When CoNi4 (R-3m) (-1.2% uniaxial strain along [0001]) is calculated with SevenNet-l3i5 (machine-learned potential), the strain energy is 1.707 meV/atom and the σ (uniaxial, tension positive) is -4.240 GPa.
We ran rSCAN on HfRb₂Cl₄Br₂ (C2/m) and found that its calculated band gap is 4.1 eV.
When ZnCu₂LiSc₄ (R3̄m) is calculated with PET-MAD-S 1.6 (machine-learned potential), the bulk modulus B is 79 GPa.
When ThCs₂Br₆ (Fm3̄m) is calculated with DFT (PBEsol) (remark: doubtful), the electron effective mass is 8.12 m₀.
When Hf4ZrAg5 (P4/mmm) is calculated with DFT (r2SCAN), the calculated band gap is 0.0 eV.
When Pt₅Fe (Cmmm) (ISPIN = 1) is calculated with DFT (PBEsol), the length of lattice vector a is 3.839 angstrom, the unit cell dimension b is 11.57 angstrom, the lattice parameter c is 3.850 angstrom, the crystal density is 20.03 g/cc and the average nearest-neighbor distance is 2.680 angstrom.
When HfBi2 (Pnma) is calculated with DFT (PBEsol), the near-Fermi-level density of states (DOS, window half-width ≈ 0.4 eV) is 0.345 states/eV per atom.
When scheelite-type BaWO4 (I41/a) (+4.5% shear strain between [001] and [110]) is calculated with optB88-vdW (remark: doubtful), the electron effective mass is 1.55 m₀.
When MoTa₅Si₄ (P4/m) is calculated with DFT (r2SCAN), the volume is 15 Å^3/atom.
When AgPdB₂F₈ (P3̄m1) is calculated with mBEEF, the volume is 15 Å^3/atom.
When Pb2ZrO2Se2 (I4/mmm) (+3% uniaxial strain along [110], other dimensions held) is calculated with r2SCAN+SOC, the electron effective mass is 0.34 m₀.
We ran DFT (PBEsol) on Ta₄HfCN₄ (R3m) and found that its heat of formation is -1.2 eV/atom.
We ran evGW@r2SCAN on LaCuOS (P4/nmm) (on the lattice of LaCuOSe) and found that its calculated band gap is 3.4 eV. Measurements on unstrained LaCuOS (tetragonal, P4/nmm) find a band gap of 3.14 eV (direct).
We ran DFT (r2SCAN) on CoIr₂Zr₄ (R3̄m) (under 8 GPa pressure) and found that its magnetic moment per atom is 0.2 μB per atom.
When FeMn₃Ti₄ (I4/mmm) (I4/mmm ordering, 50% unlike pairs) is calculated with DFT (r2SCAN), the volume is 13 Å^3/atom.
When Bi2O2Se (I4/mmm) (-2.4% uniaxial strain along [100], other dimensions held) is calculated with DFT (PBEsol), the electron effective mass is 0.16 m₀. When unstrained Bi2O2Se (I4/mmm) is measured, the electron mass is 0.13 m_e (in the basal plane, Shubnikov-de Haas oscillations).